trigonal As2 Ba1 Sr1 Zn1 in P3m1, No. 156 | PBEsol | mean atomic volume: 28.5 Å³/atom
PtSTe in Cm, +3% uniaxial strain along [010], other dimensions held | PBEsol | average DOS within approximately ±0.4 eV of the Fermi level: 0.301 states/eV per atom | strain energy: 9.641 meV/atom | longitudinal stress in uniaxial tension (+) or compression (−): 4.648 GPa
rhombohedral In2 N1 Sb1 in R3m, No. 160, lattice parameters set to In2NAs values | PBEsol | average DOS within approximately ±0.2 eV of the Fermi level: 0.317 states/eV per atom | average Fermi velocity: 4.669 10⁵ m/s
trigonal Al1 Ga1 In1 N3 in P3m1, No. 156 | rSCAN | theoretical minimum direct band gap: 1.133 eV
YTaO4 in I-4m2 | PBE | theoretical minimum direct band gap: 3.144 eV; vs lab value: YTaO4 (C2/c): optical gap = 5.0 eV (single crystal, absorption edge from Tauc plots of polarized transmittance)
monoclinic Al1 As1 Ga1 P1 in Cm, No. 8 | PBEsol+D3(BJ) (remark: doubtful: it includes the strain energy of another functional's geometry) | E_form: -0.36 eV/atom
GaAlNP in P3m1, -2% biaxial strain in the (0001) plane | PET-OMat-S+D3(BJ) (machine-learned potential) | strain energy: 7.684 meV/atom | average in-plane normal stress (+ tensile, − compressive): -4.141 GPa
W3MoGeSi7 in Cm, -1.2% biaxial strain in the (001) plane | r2SCAN | average DOS within approximately ±0.4 eV of the Fermi level: 0.105 states/eV per atom | strain energy: 6.796 meV/atom | average in-plane normal stress (+ tensile, − compressive): -6.744 GPa
orthorhombic Ge6 Si5 Sn1 in Pmm2, No. 25 | SevenNet-0 (machine-learned potential) | E_form: 0.01 eV/atom
trigonal Al3 As1 N1 P1 in P3m1, No. 156 | PET-OMAD-S (machine-learned potential) | mean atomic volume: 17.5 Å³/atom
rhombohedral Al1 As1 Ga3 Sb3 in R3m, No. 160, ε_biax = +1.5% in the (0001) plane | PBEsol | strain energy: 4.468 meV/atom | average in-plane normal stress (+ tensile, − compressive): 1.781 GPa
trigonal Ca1 Ga2 H2 in P-3m1, No. 164 | r2SCAN | average DOS within approximately ±0.2 eV of the Fermi level: 0.043 states/eV per atom